GLLB-SC gives Cd2As3P in C2, No. 5 (remark: doubtful) a directionally averaged hole effective mass (harmonic mean) of 0.834 m_e. WC predicts that PbF3 in Fm-3m, No. 225 has a heat of formation of -2.1 eV per atom. When MgGeN2 (Pna21) is measured, the band gap is 4.28 eV (film, optical transmittance). HSE06 gives MgGeN2 in R3m, No. 160 (+3% biaxial strain in the (10-10) plane, other dimensions held) a computed energy band gap of 1.1 eV. PBEsol predicts that LaRhTe in F-43m, No. 216 has a directionally averaged hole effective mass (harmonic mean) of 0.212 m_e, a Hill-averaged shear modulus GH of 35.60 GPa, a Young's modulus E in the Hill approximation of 95.32 GPa, a C11 of 177.2 GPa and a C12 of 59.04 GPa.